Within GGA-PBEsol, orthorhombic yttrium gold arsenide (Y₃Au₄As₄) in Immm is found to have an electronic DOS in a window of about ±0.4 eV centered on the Fermi energy of 0.419 states/eV per atom.
orthorhombic rubidium copper magnesium sulfide (RbCuMgS₂) in Cmme was studied in TM, where its formation energy from the elements equals -1.05 eV/atom.
MgZrIrIn in F-43m was studied in mTASK, where its electron effective mass equals 1.13 m₀.
Within PBEsol+SOC, UPt2Ge2 in P4/nmm is found to have an electronic DOS in a window of about ±0.2 eV centered on the Fermi energy of 1.538 states/eV per atom, a largest local magnetic moment (spin contribution) of 1.632 μ_B and a largest single-atom μ_orb (magnitude) of 2.702 μ_B.
trigonal Sn₃S₂Se₂Te₂ in P3m1 (keeping the Pt₃S₂Se₂Te₂ lattice) was studied in HSE06+D3(BJ), where its electronic DOS in a window of about ±0.2 eV centered on the Fermi energy equals 0.134 states/eV per atom.
Within WC, rhombohedral titanium vanadium carbide (Ti₂V₂C₃) in R3m (biaxial ε∥ = -2%, (0001) plane) is found to have an electronic DOS in a window of about ±0.2 eV centered on the Fermi energy of 0.462 states/eV per atom.
Within GGA-PBEsol, trigonal PbBiPO₆ in P312 (keeping the BaBiPO₆ lattice) is found to have a Hill shear modulus of 30.59 GPa, a VRH-averaged elastic modulus E of 81.38 GPa, an elastic stiffness constant C11 of 181.5 GPa, an elastic stiffness constant C12 of 110.7 GPa and an elastic stiffness constant C13 of 29.66 GPa.
Within HSE06+BSE, tetragonal Cs₂GaH₄F in P4/mmm (keeping the Cs₂AlH₄F lattice) is found to have a binding energy of the first direct exciton of 0.864 eV.
hexagonal N in P6₃/mmc (under an applied pressure of 1 GPa) was studied in rev-vdW-DF2, where its median optical transition energy equals 10.79 eV.
triclinic SrVSbO₆ in P1̄ (P1̄ ordering, 67% unlike pairs) was studied in r2SCAN0, where its calculated band-gap energy equals 4.26 eV.
tetragonal intermetallic SrAu₃Sn in P4/nmm was studied in r2SCAN+rVV10+SOC, where its electronic DOS in a window of about ±0.2 eV centered on the Fermi energy equals 0.428 states/eV per atom.
Within HSE06+D3(BJ), triclinic C₁₆H₁₄IN₃S₂ in P1 is found to have a calculated band-gap energy of 3.54 eV.
Within BEEF-vdW, orthorhombic rhenium chloride (ReCl₄) in Cmmm is found to have a calculated band-gap energy of 0.41 eV.
AlGa3P2As2 in R3m was studied in HSE06, where its calculated band-gap energy equals 1.96 eV.
C18H10Cl2N2O4 in P21/c (at 6 GPa) was studied in r2SCAN+D3(BJ), where its unit-cell edge length a equals 11.81 Å, its cell parameter along the b axis equals 3.306 Å, its c-axis lattice parameter equals 16.95 Å, its crystallographic density Dx equals 2.158 g/cc, its mean nearest-neighbour distance equals 1.199 Å and its distance from carbon to the closest atom in its first coordination shell equals 1.073 Å.
Within LDA, monoclinic HfZrS₂Se₂ in P2/m is found to have a Hill shear modulus of 31.72 GPa, a VRH-averaged elastic modulus E of 77.20 GPa and a VRH Poisson's ratio of 0.217.
Within PET-OMat-S (machine-learned potential), trigonal Ta₃Zr₂CN₄ in P3m1 is found to have a bulk modulus B0 of 263 GPa.
Within GGA-PBEsol, BaPt4Ag in F-43m is found to have a VRH Poisson's ratio of 0.355, a longitudinal wave speed cL in a polycrystal of 3.773 km s⁻¹, a transverse wave speed cT in a polycrystalline solid of 1.788 km s⁻¹ and a Debye temperature from elastic constants of 225.4 K.
trigonal intermetallic Fe₂Co₃Ga in P3̄m1 was studied in MACE-MPA-0 (machine-learned potential), where its lowest optical phonon frequency at Γ (imaginary shown as negative) equals 100.0 cm-1.
rhombohedral lutetium aluminum hydride (LuAlH₆) in R3̄m was studied in optPBE-vdW, where its mean atomic volume equals 8.2 A^3/atom.
monoclinic tantalum tungsten sulfide (TaW₂S₆) in Cm was studied in rev-vdW-DF2, where its mean atomic volume equals 18.2 A^3/atom.
Within LAK, cubic Sc₄GeTe₃ in Pm3̄m (biaxial ε∥ = +2%, (001) plane) is found to have an electronic DOS in a window of about ±0.2 eV centered on the Fermi energy of 0.509 states/eV per atom, an energy difference ΔE with respect to the unstrained lattice of 8.809 meV atom⁻¹ and a ⟨σ∥⟩ (tension positive) of 3.020 GPa.
Within PET-MAD-S 1.6 (machine-learned potential), trigonal ZnGe₃C₂ in P3m1 is found to have a lowest optical phonon frequency at Γ (imaginary shown as negative) of 80.20 cm-1.
In the lab, HgS (F-43m) shows a volume of 25.05 Å³/atom (diffraction). zinc-blende HgS was studied in GGA-PBEsol, where its mean atomic volume equals 25.5 A^3/atom.